First-principles data

According to DFT (PBEsol), hexagonal MgSn5 (#189) (+2.25% uniaxial deformation along [0001]) has a mean atomic volume of 25.6 Å³/atom.
At the HSE06 hybrid DFT level, monoclinic K2TlGaSe6 (#8) shows a mean atomic volume of 30.7 Å³/atom.
At the r2SCAN meta-GGA level, rhombohedral Ti3Mg2 (#166) shows a mean atomic volume of 18.9 Å³/atom.
According to rVV10, SnSiSSe3 (P3m1) has a mean atomic volume of 23.8 Å³/atom.
According to r2SCAN meta-GGA, tetragonal AgGaAl5 (#123) has a mean atomic volume of 17.5 Å³/atom.
According to DFT (PBEsol), tetragonal LiCaP (#129) has a mean atomic volume of 18.7 Å³/atom.
According to DFT (PBEsol), cubic Mg2GeSe4 (#227) (at 4.5 GPa) has a mean atomic volume of 21.4 Å³/atom.
At the PET-OMat-S (machine-learned potential) level, Al3Rh2 (P-3m1) shows a mean atomic volume of 15.6 Å³/atom.
At the SevenNet-0 (machine-learned potential) level, HfPd6Zn (P4/mmm) (-0.75% biaxial strain in the (001) plane) shows a mean atomic volume of 15.7 Å³/atom.
According to HSE12+SOC, rock-salt indium nitride has a mean atomic volume of 12.4 Å³/atom. Experimentally, InN (P63mc) has a volume of 15.39 Å³/atom (diffraction).
According to r2SCAN meta-GGA, rhombohedral Li2ScO6Cl (#148) has a mean atomic volume of 9.1 Å³/atom.
According to PET-OMAD-S (machine-learned potential), monoclinic PbGeSn2S3Se (#6) has a mean atomic volume of 24.3 Å³/atom.